crystal  symmetry  case  theory  remark  result  experimental value
HfTi5C3  C2/m  neutral C vacancy (site 1 of 4), 36-atom cell, from the pure elements  DFT-HSE06  doubtful: it includes the strain energy of another functional's geometry  E_form 2.5 eV  -
(100) Ga3N2P surface  Imm2, orthorhombic  8.5 Å thick layer  DFT-HSE06  -  calculated smallest direct gap 2.572 eV  -
Na2TiF6  P-31m, trigonal  -  DFT-r2SCAN  -  atomic volume 13 Å³ per atom  Na2TiF6 (P-3m1): volume = 13.93 Å³/atom (diffraction)
CsLiMnTe2  I-4m2  Ga substituting for Mn, 1 in 5  DFT-PBEsol  not the ground state; doubtful  calculated largest gap near EF 0.342 eV  -
YClBr2  C2/m, monoclinic  nanosheet, 5 monolayers  r²SCAN+D3(BJ)  -  EA 3.4 eV  -
BaYB12  Fm-3m, cubic  -  DFT-HSE06  -  electronic DOS in a window of about ±0.4 eV centered on the Fermi energy 0.063 states/eV per atom  -
GeCr2VSe2S4  P1, triclinic  -  BEEF-vdW  doubtful: it includes the strain energy of another functional's geometry  formation energy referenced to the R3 phases of GeCr2VSe6 and GeCr2VS6 14.94 meV per atom  -
TiNbCo4Ag2  P-4m2, tetragonal  neutral Ti vacancy (V_Ti), 32-site supercell, all Δμ = 0 relative to the elemental phases  DFT-PBEsol  -  E_form 3.0 eV  -
β-MoB2  R-3m  Pd substituting for Mo, 25% Pd  DFT-PBEsol  -  electronic DOS in a window of about ±0.4 eV centered on the Fermi energy 0.201 states/eV per atom  -
beta-Sr2SiO4  -  substitutional Mg on the Si site (Mg_Si), 1 of 4 replaced  DFT-HSE06  -  calculated largest gap near EF 3.299 eV; calculated E_LUMO − E_HOMO 2.134 eV; net magnetic moment of the simulation cell (spin only) 2 μB; maximum site-projected spin moment 0.670 μB  -
(110) Cs2PtF6 surface  Fm-3m, cubic  12.7 Å thick layer  vdW-DF-C09  -  calculated energy gap 2.4 eV  -
Zr3SSe5  P3m1, trigonal  substitutional Y on the Zr site (Y_Zr) (site 1 of 3), 1 of 12 replaced  v2-sregTM  -  calculated largest gap near EF 0.351 eV; calculated E_LUMO − E_HOMO 0.000 eV  -